V5Fe [Cmmm] by DFT-PBEsol => calculated band gap 0.00 eV
Cd2PAt [I-42d] by PET-MAD-S 1.6+D3(BJ) (machine-learned potential) => volume 32.6 Å³ per atom
Hf2WTiSi4 [Pmm2] by hybrid DFT (HSE06) => density of states within about 0.2 eV of the Fermi level 0.395 states/eV per atom
SrPdGa3 [I4mm] by DFT (r2SCAN) => density of states within about 0.2 eV of the Fermi level 0.385 states/eV per atom, Drude plasma energy (mean over directions) 5.838 eV, Drude plasma energy (in the basal plane) 6.073 eV, Drude plasma energy (along c) 5.335 eV, resistivity times mean free path, ρλ (mean over directions) 12.30 10⁻¹⁶ Ω m², resistivity times mean free path, ρλ (in the basal plane) 11.11 10⁻¹⁶ Ω m²
Ba2Mg4Se5S [C2] by DFT-PBEsol => hole mass (harmonic mean over directions) 0.388 m_e, shear modulus (Hill average) 26.63 GPa, Young's modulus (Hill average) 67.80 GPa, highest zone-centre vibration of the computed cell 294.6 cm⁻¹, energy of mixing from BaMg2S3 and BaMg2Se3 in the Immm structure 0.306 meV/atom, Poisson's ratio (Hill average) 0.273
Sr2AgGa3 [P-6m2] by DFT (r2SCAN) => density of states within about 0.2 eV of the Fermi level 0.708 states/eV per atom, Drude plasma energy (mean over directions) 4.537 eV, Drude plasma energy (in the basal plane) 4.729 eV, Drude plasma energy (along c) 4.125 eV, resistivity times mean free path, ρλ (mean over directions) 13.04 10⁻¹⁶ Ω m², resistivity times mean free path, ρλ (in the basal plane) 12.85 10⁻¹⁶ Ω m²
Ga2AlB2N5 [R3m] by rVV10 => volume 9.4 Å³ per atom
ordered Ba0.5Sr0.5O2 [Cmmm] by DFT (r2SCAN) => longest distance from Sr to its first shell of neighbours 2.715 Å
GaAlAsSb [Pmm2], -1.5% equibiaxial strain in (001) by DFT (r2SCAN) (remark: without LO-TO splitting) => highest zone-center phonon 358 cm⁻¹
Cs2Rb2Br3I [Cmmm] by DFT (r2SCAN) => formation energy -2.03 eV per atom
ScInTe2 [P6_3/mmc] by hybrid DFT (HSE06) => lowest optical phonon at the zone centre (negative if imaginary) 34.07 cm⁻¹
RuPt2NiAl4 [Cmmm] by DFT-PBEsol => bulk modulus 200 GPa
ZrTiGe [P-62m] by hybrid DFT (HSE06) (remark: doubtful: it includes the strain energy of another functional's geometry) => formation energy -0.85 eV per atom
MgCdHgSe3 [Cm] by DFT (LDA) => volume 27.2 Å³ per atom
NaMgAs [P4/nmm] by DFT (r2SCAN) => density 2.971 g/cm³, mean distance to the nearest neighbour 2.772 Å, lattice constant a 4.388 Å, lattice constant c 7.093 Å, mean distance from As to its 9 nearest neighbours 2.977 Å; vs observed: a = 4.417, c = 7.13 Å (diffraction)
ordered Ga0.25Al0.75N [P3m1], under uniaxial strain of +0.75% in the [0001] direction by DFT (r2SCAN) => mean transverse strain -0.141 %
TiV3In2C2 [P3m1] by MS2 => density of states within about 0.2 eV of the Fermi level 0.615 states/eV per atom
LaAg2Au2In [Imm2] by MACE-MPA-0 (machine-learned potential) (remark: doubtful: the cell and its end members may not have kept one structure) => energy of mixing from LaAg4In and LaAu4In in the F-43m structure -26.37 meV/atom
MgB2GeO6 [R-3] by DFT-PBEsol => elastic constant C13 72.73 GPa, elastic constant C33 223.0 GPa, elastic constant C44 72.15 GPa, Poisson's ratio (Hill average) 0.243, longitudinal speed of sound in a polycrystal 8.508 km/s, transverse speed of sound in a polycrystal 4.958 km/s
Pb3CdSTe3 [R3m] by DFT (LDA) => formation energy -0.39 eV per atom
PtPdAgGa [P4mm], at the lattice parameters of PtPdAgAl by hybrid DFT (HSE06) => calculated band gap 0.00 eV
Ti2Ni [I4/mmm] by rMS-RPBEl => volume 14.6 Å³ per atom; vs observed: Ti2Ni (Fd-3m): volume 15.11 Å³/atom (diffraction)
ScTaN2O [Ima2] by DFT-PBEsol => bulk modulus 232 GPa
LaAg2Ga2 [I4/mmm] by revTPSS (remark: doubtful: it includes the strain energy of another functional's geometry) => formation energy -0.44 eV per atom